PbHfO3 (space group P21/m), (010) surface, 5.1 Å film
functional: LAK
E_vac − E_VBM: 5.8 eV

Sb3Te2 (space group R-3m, No. 166)
functional: PET-OMat-S (machine-learned potential)
remark: doubtful: it relaxed to a cell whose proportions differ from the given one's by over 8%
volume: 32 Å³/atom

TaSe2 (space group P-6m2)
functional: DFT (PBEsol)
D(E) averaged from about 0.4 eV below to about 0.4 eV above EF: 0.668 states/eV per atom

monoclinic Cu2SiS3 (space group Cc)
functional: HSE06 hybrid DFT
a-axis lattice constant: 6.333 angstrom
lattice parameter b: 11.21 angstrom
c lattice constant: 6.282 angstrom
D_calc: 3.933 g/cm³
average nearest-neighbor distance ⟨dNN⟩: 2.173 angstrom
β (conventional cell): 107.8 deg
measured: a = 6.332, c = 6.273 Å (single crystal, single-crystal X-ray diffraction, on the paper's own axes), density = 3.63 g/cm³ (low-temperature)